Simulation summary

formula & symmetry & lab value & theory & volume [Å³/atom] \\
\hline
N6WZr3 & #36 & - & r2SCAN & 12.5 \\
Ac4N7 & #2 & - & r2SCAN & 17.1 \\
podlesnoite (BaC2Ca2F2O6) & - & volume = 13.27 Å³/atom (diffraction) & r2SCAN & 13.2 \\
NiP2Zr3 & #62 & - & r2SCAN & 16.8 \\